PBEsol gives zinc oxide a calculated bandgap of 0.7 eV. When it is measured, the band gap is 3.37 eV (wurtzite).
LAK predicts that RhPt (space group R-3m) has a cell volume per atom of 15 Å3/atom.
MACE-MPA-0 (machine-learned potential) predicts that HfTi3Se5O3 (space group Pmm2) has a cell volume per atom of 20 Å3/atom.
PBE gives CaBaZr2O6 (space group P4/mmm) (on the lattice of CaPbZr2O6) a mean distance to the closest neighbouring atom of 2.238 Å and an average nearest-neighbor distance at the 12-coordinate Ba site of 2.983 Å.
PW91 gives a sheet of TaNbS4 an electronic density of states near the Fermi level (within about 0.2 eV) of 0.761 states/eV per atom.
PBEsol gives YScN2 (space group P3m1) (+2% biaxial strain in the (0001) plane) a cell volume per atom of 13 Å3/atom.
PBE predicts that GdGa3O6 (space group Cm) (+1.2% biaxial strain in the (001) plane) has an a-axis lattice constant of 13.06 Å, a cell parameter along the b axis of 3.307 Å, a unit-cell parameter c of 6.078 Å, a crystallographic density D_x of 5.978 g/cc, a mean distance to the closest neighbouring atom of 1.928 Å and a shortest bond length from O to its first coordination sphere of 1.832 Å.
PBEsol gives HfZrCN (space group R3m) (+3% biaxial strain in the (0001) plane) a strain along the (0001) plane normal of -1.848 %.
PBE predicts that ordered TaAs0.5P0.5 (space group Imm2) (-2% biaxial strain in the (001) plane) has an electronic density of states near the Fermi level (within about 0.2 eV) of 0.135 states/eV per atom, an energy difference ΔE with respect to the unstrained lattice of 15.19 meV atom⁻¹ and an average of the two in-plane principal stresses (tension taken as positive) of -7.285 GPa.
PBE predicts that TaSiC2 (space group P3m1) (-1% biaxial strain in the (10-10) plane) has a cell volume per atom of 12 Å3/atom.
LDA predicts that vanadium disulfide (space group P6_3/mmc) has a net magnetization of 0.0 Bohr magnetons per atom.
PBE+U gives Na3Cr4O8 (space group Pmmn) a largest local magnetic moment (spin contribution) of 2.850 μ_B.
PBE gives B1 silver chloride (at 1 GPa) a cell volume per atom of 22 Å3/atom. In experiments on AgCl (Fm-3m) at ambient pressure, the volume is 21.33 Å³/atom (diffraction).
PBE predicts that Ba2TiMoO6 (space group P4/mmm) (-1% biaxial strain in the (001) plane) has a cell volume per atom of 13 Å3/atom.
PBEsol gives ordered Sn0.375Si0.625 (space group R3m) an E_f of 0.1 eV/atom.
WC gives TaNbB2 (space group R-3m) (on the lattice of TaWB2) an electronic density of states near the Fermi level (within about 0.2 eV) of 0.192 states/eV per atom and a Fermi-surface average of v_F of 6.291 10⁵ m/s.
PBE predicts that L10 PtZn (space group P4/mmm) (at 6 GPa) has a volumetric strain of -3.129 %.
r²SCAN+D3(BJ) gives chromium(II) iodide (space group P2_1) (+4.5% biaxial strain in the (010) plane, other dimensions held) (remark: doubtful) an electron band mass of 1.35 mₑ.
LDA gives vacancy-ordered double perovskite cesium tellurium iodide (+1% uniaxial strain along [111]) a cell volume per atom of 41 Å3/atom.
HSE06 predicts that a sheet of NdLaBr4 (+6% biaxial strain in its plane) (remark: doubtful: this k-mesh is coarse for a metal) has a work function of 3.8 eV.
PBE gives In4GaAl3N8 (space group Cm) (+1% biaxial strain in the (001) plane) an a-axis lattice constant of 22.79 Å, a cell parameter along the b axis of 3.380 Å, a unit-cell parameter c of 5.813 Å, a crystallographic density D_x of 5.542 g/cc, a mean distance to the closest neighbouring atom of 1.993 Å and a shortest bond length from Ga to its first coordination sphere of 1.988 Å.
PBE gives rock-salt potassium bromide a Hill-averaged Poisson ratio of 0.262, a longitudinal sound velocity v_l (polycrystalline) of 2.993 km s⁻¹, a transverse acoustic velocity v_T in polycrystalline form of 1.700 km s⁻¹ and a Debye temperature Θ_D from the average sound velocity of 167.8 K. Experiment gives it a Poisson's ratio of 0.3 (rocksalt), a longitudinal speed of sound of 3.032 km/s (NaCl structure, polycrystal, derived from elastic constants and density, VRH average), a transverse speed of sound of 1.696 km/s (rock salt, single crystal, 300 K, Hill average of single-crystal constants, ultrasonic pulse) and a Debye temperature of 177 K (calorimetric, low-temperature limit).
PBEsol gives paraelectric lithium tantalate a direction-averaged hole mass m_h (harmonic mean) of 1.700 mₑ.
PBEsol predicts that CoNi3Ge2Si2 (space group Pm) (-1.2% biaxial strain in the (001) plane) has a cell volume per atom of 12 Å3/atom.